{"formula": "palmierite-type barium orthovanadate", "case": "+2% biaxial strain in the (0001) plane", "xc": "r2SCANh", "calculated electronic band gap [eV]": 5.13, "measured": "unstrained Ba3V2O8 (R-3m): band gap = 3.8 eV (powder, diffuse reflectance)"}